| formula | symmetry | system | method | remark | result | expt. |
|---|---|---|---|---|---|---|
| InGaP2 | Cm | at 0.5 GPa | DFT-PBEsol | - | cell parameter a 6.900 Å; cell parameter along the b axis 11.99 Å; cell parameter along the c axis 6.887 Å; crystal density 4.561 g cm⁻³; mean NN distance 2.395 Å; minimum first-shell coordination distance d_min of Ga 2.330 Å | - |
| LiAlTi2O6 | Pmm2 | constrained to the LiAlZr2O6 lattice | DFT-PBE | doubtful: the cells may differ in a second way, such as a distortion that only some of them made, so their differences needn't come from the stated change | me* 2.30 m_0 | - |
| ZnCl2 | - | sheet | HSE06@PBE | - | computed Eg 5.92 eV | - |
| La2FeO4 | I4/mmm | - | DFT-PBEsol | - | crystal density 7.201 g cm⁻³; mean NN distance 2.134 Å; cell parameter a 3.777 Å; cell parameter along the c axis 12.86 Å; ⟨dNN⟩ (Fe site, 4-fold coordination) 1.888 Å | - |
| CuAu-I ordered InGaAs2 | P-4m2 | - | DFT-PBE | without LO-TO splitting | highest phonon wavenumber at q = 0 (without LO–TO splitting) 226 cm^-1 | - |
| MgCd4ZnTe6 | Cm | +1% biaxial strain in the (001) plane, other dimensions held | DFT (LDA) | - | orientationally averaged effective hole mass (harmonic average) 0.165 m_0 | - |
| BaSrHfSnO6 | Pmmm | +1.6% [010] uniaxial strain | DFT (LDA) | doubtful | orientationally averaged effective hole mass (harmonic average) 1.138 m_0 | - |
| Fe3Ni | Pm-3m | constrained to the Fe3Pt lattice | RPBE | doubtful | avg. Fermi velocity vF 2.497 10⁵ m/s | - |
| GeScSbTe4 | R3m | - | DFT (LDA) | - | ΔHf -0.50 eV/atom | - |
| Cs2TeCl3Br3 | R3m | - | DFT-PBE | - | ΔHf -1.44 eV/atom | - |
| Hf2Ta3WC6 | C2 | - | DFT-PBE | - | cell parameter a 5.525 Å; cell parameter along the b axis 9.577 Å; cell parameter along the c axis 5.520 Å; crystal density 13.94 g cm⁻³; mean NN distance 2.234 Å; ∠(a, c) of the conventional cell 109.5 degrees | - |
| CdTe | - | - | DFT-PBEsol | - | elastic Debye temperature θD 160.3 K | Debye temperature 158 K (from elastic constants, from measured elastic constants) |
| HfV2Nb2N5 | R3m | - | PET-MAD-S 1.6 (machine-learned potential) | - | shear modulus (VRH average) 101.7 GPa; aggregate Young's modulus Y (VRH) 269.2 GPa; stiffness matrix element C11 356.7 GPa; stiffness matrix element C12 180.6 GPa; stiffness matrix element C13 206.7 GPa; stiffness matrix element C33 391.4 GPa | - |
| Cs2O | - | 2D slab | DFT-PBE | - | mean in-plane stiffness (2D Young's modulus) 12.18 N/m | - |
| rutile MgF2 | - | -4.5% [100] uniaxial strain | DFT-PBEsol | - | cell parameter along the c axis 3.073 Å; crystal density 3.209 g cm⁻³; mean NN distance 1.971 Å; minimum first-shell coordination distance d_min of Mg 1.971 Å; maximum distance from Mg to its first-shell neighbors 1.997 Å; mean ε_trans 1.641 % | unstrained MgF2 (rutile, P42/mnm): a = 4.62, c = 3.05 Å; unstrained MgF2 (sellaite, rutile type, P42/mnm): density 3.177 g/cm³ (291 K, X-ray diffraction) |
| wurtzite AlP | P63mc | at 1 GPa | DFT-PBEsol | - | V/N 20.2 Å³ per atom | - |